{"compound": "KNa5H4F2", "space_group": "Cm", "method": "LDA", "volume per atom [A^3/atom]": 13.2}
{"compound": "hexagonal LaIr3Cu2", "space_group": "P6/mmm, #191", "method": "r²SCAN", "volume per atom [A^3/atom]": 16.7}
{"compound": "L12 Pt3In", "space_group": "Pm-3m, #221", "system": "+2.4% uniaxial strain parallel to [001]", "method": "GGA-PBEsol", "volume per atom [A^3/atom]": 16.0, "observed": "unstrained Pt3In (Pm-3m): volume 15.86 Å³/atom (diffraction)"}
{"compound": "cubic ScZrRh2", "space_group": "Fm-3m, #225", "method": "rev-vdW-DF2", "volume per atom [A^3/atom]": 17.1}
{"compound": "pyrite-type SiN2", "system": "-1.2% isotropic strain within the (001) plane", "method": "r²SCAN", "volume per atom [A^3/atom]": 7.2}
{"compound": "tetragonal LiYTe2", "space_group": "I4_1/amd, #141", "method": "MACE-MPA-0+D3(BJ) (machine-learned potential)", "volume per atom [A^3/atom]": 27.5}
{"compound": "Ca3Al4Zn2", "space_group": "P-62m", "method": "r²SCAN+rVV10", "volume per atom [A^3/atom]": 21.5}
{"compound": "tetragonal Sr2CuO4", "space_group": "I4/mmm, #139", "method": "r²SCAN+D3(BJ)", "volume per atom [A^3/atom]": 12.8}